Simulation summary

At the PBEsol level, ZrGeTe in P4/nmm, #129 shows a lattice constant a of 3.847 Å, a lattice constant c of 8.546 Å, a density of 7.653 g/cm³ and a mean distance to the nearest neighbour of 2.843 Å. In experiments on it, a = 3.83, c = 8.6 Å (diffraction) and the density is 7.51 g/cm³ (tetragonal, directly measured, not X-ray).
According to LDA, BiAuKRb in Ama2, #40 has a calculated band gap of 0.98 eV.
At the PBEsol level, Al8As7Sb in P-4m2 shows a shear modulus (Hill average) of 37.94 GPa, a Young's modulus (Hill average) of 96.26 GPa, an elastic constant C11 of 127.6 GPa, an elastic constant C12 of 28.62 GPa and an elastic constant C13 of 52.13 GPa.
According to r2SCAN, CaF2-type NiSi2 has a density of states within about 0.4 eV of the Fermi level of 0.267 states/eV per atom.
At the r2SCAN level, SnNi4SiO8 in F-43m, #216 (at 8 GPa) shows a largest spin moment on one atom of 1.662 μB.
According to PBEsol, γ-WO3 (+2% uniaxial strain along [010]) has a volume of 13.8 Å³ per atom. In experiments on unstrained WO3 (P21/c), the volume is 13.22 Å³/atom (diffraction).
At the PBEsol level, AuRuHf2 in Fm-3m, #225 (remark: without LO-TO splitting) shows a highest zone-center phonon frequency of 137 cm⁻¹.
According to PBEsol, Sn3Mn4Ca4Ge in I4mm, #107 (remark: not the ground state) has a transverse speed of sound in a polycrystal of 2.306 km/s and an elastic Debye temperature of 269.5 K.
At the PET-OMat-S (machine-learned potential) level, In3GaAlN5 in R3m shows a shear modulus (Hill average) of 66.72 GPa, a Young's modulus (Hill average) of 172.1 GPa, an elastic constant C11 of 234.7 GPa, an elastic constant C12 of 85.66 GPa, an elastic constant C13 of 73.21 GPa and an elastic constant C33 of 295.1 GPa.
According to RS-DDH, half-Heusler TiPtGe in F-43m (+0.8% biaxial strain in the (001) plane) has a calculated band gap of 1.20 eV.
According to PBEsol, Ru3ZnGe2 in P4/mmm has a volume of 13.4 Å³ per atom.
According to PBEsol, B2PAs in P-4m2, #115 (+3% shear strain between [100] and [001]) has an energy relative to the unstrained cell of 5.849 meV/atom and a shear stress of 4.970 GPa.